DFT results

Crystal; Space group; measured; Theory; Remark; Volume per atom [A^3/atom]
Sr5Mg; R32; -; PET-OMAD-S (machine-learned potential); -; 46.0
Te3SeO8; Pm; Te3SeO8 (P-1): volume = 14.64 Å³/atom (diffraction); HSE06+D3; -; 15.4
Sr2AlGeP; P2_1/m; -; GGA-PBEsol; -; 27.7
CoAg2Cu3; P-3m1; -; PET-OMat-S (machine-learned potential); -; 13.8
NdAl2Ge2; P-3m1; volume = 21.57 Å³/atom (diffraction); SevenNet-l3i5 (machine-learned potential); -; 22.1
La8P4Se3; C2/m; -; HSE; -; 29.3
MgHfZnCd; Pmmm; -; PET-OMat-S (machine-learned potential); -; 19.6
In4Se3S; P1; -; SevenNet-0+D3(BJ) (machine-learned potential); doubtful: it relaxed to a cell whose proportions differ from the given one's by over 8%; 25.2
Mg2LaPt2; Fmmm; -; GGA-PBEsol; -; 20.7
Ni2PtAgCu4; Pmm2; -; r²SCAN; -; 12.4
ordered CdS0.25Te0.75; Cm; -; GGA-PBEsol; -; 31.4
Sc2VAsO8; I-4m2; -; r²SCAN; -; 11.7